WMo2N3 (space group P63/mmc) by PET-MAD-S 1.6 (machine-learned potential) => elastic Debye temperature 599.6 K
fcc Ni, initially FCC by LDA => elastic Debye temperature 528.9 K; vs observed: Debye temperature = 450 K (calorimetric, low-temperature limit)
zinc blende ClCu, initial structure: zinc blende by CHGNet 0.3.0 (machine-learned potential) => elastic Debye temperature 142.9 K; vs observed: Debye temperature = 179 K
AlBiO₆Sc₂ (space group No. 146) by PBE => elastic Debye temperature 484.3 K
Mg4SeTe3 (space group Pmm2) by PBEsol => elastic Debye temperature 194.9 K
Cd₄SeTe₃ (space group No. 115) by PBEsol => elastic Debye temperature 165.7 K
AlInN₃Sc (space group No. 156) by PBE => elastic Debye temperature 665.1 K
YTaO4 (space group I41md) by PBE => elastic Debye temperature 439.1 K